Computed values

| Compound | Space group | Case | Method | Remark | Result | experiment |
|---|---|---|---|---|---|---|
| Zr3HfN4 | Cmmm | +2.25% shear strain between [100] and [001] | r2SCAN meta-GGA | - | average DOS within approximately ±0.2 eV of the Fermi level 0.325 states/eV per atom; E_strain 4.300 meV atom⁻¹; σ_shear 5.125 GPa | - |
| Pb3CaBa2O9 | P-3m1 | - | SevenNet-0 (machine-learned potential) | - | formation energy per atom -1.7 eV/atom | - |
| Sb2SSeTe | R3m | +0.75% biaxial strain in the (0001) plane | MACE-MPA-0+D3(BJ) (machine-learned potential) | without LO-TO splitting | highest optical phonon frequency at Γ 232 cm^-1 | - |
| RuTaCN | P-6 | - | r2SCAN meta-GGA | - | formation energy per atom 0.0 eV/atom | - |
| B2 FeTi | - | +2.4% biaxial strain in the (001) plane | r2SCAN meta-GGA | doubtful | average DOS within approximately ±0.2 eV of the Fermi level 0.194 states/eV per atom | - |
| AlGaIn6N8 | P3m1 | - | PET-OMat-S (machine-learned potential) | - | lowest zone-centre optic mode frequency (negative when imaginary) 79.98 cm^-1 | - |
| FeNi3 | Pmmn | - | DFT-LDA | - | net magnetic moment μ 1.1 μB/atom | FeNi3 (Cu3Au type, Pm-3m): saturation moment per atom 1.2 μB (0 K, ordered state) |
| Zn6TeSe5 | R32 | - | DFT (PBEsol) | doubtful: it includes the strain energy of another functional's geometry | formation energy per atom -0.3 eV/atom | - |
| TiNi4As2 | P42/mnm | -1.5% uniaxial strain along [110] | DFT (PBEsol) | - | average transverse strain 0.492 % | - |
| InGaO3 | R-3c | - | DFT (PBE) | - | cell volume per atom 11 A^3/atom | InGaO3 (P63/mmc): volume 11.42 Å³/atom (diffraction) |
| rock-salt BaSe | Fm-3m | +1.6% biaxial strain in the (001) plane | GW (G0W0@PBE) | - | calculated VBM–CBM gap 3.2 eV | unstrained BaSe (Fm-3m): band gap 3.58 eV |
| scandium aluminate | Imma | - | rigid-ion Morse (force field) | - | θD from elastic constants 747.8 K | - |
| Co2MnGe | Fm-3m | - | DFT (PBE) | - | average DOS within approximately ±0.2 eV of the Fermi level 0.333 states/eV per atom; average Fermi velocity 4.951 10⁵ m/s; degree of spin polarisation around EF 96.87 %; maximum atom-resolved spin moment 2.965 Bohr magnetons | ordered moment 3.25 μB (for Mn, XMCD) |
| Hf6C5N | C2/m | - | DFT-LDA | - | average DOS within approximately ±0.4 eV of the Fermi level 0.157 states/eV per atom | - |
| cubic Rb2SiF6 | Fm-3m | +0.5% uniaxial strain along [001] | HSE06 hybrid DFT | - | calculated min. direct gap 9.116 eV | - |
| Ga2AlPAs2 | Imm2 | +1% biaxial strain in the (001) plane, other dimensions held | DFT (PBE) | - | effective mass of electrons 0.06 mₑ | - |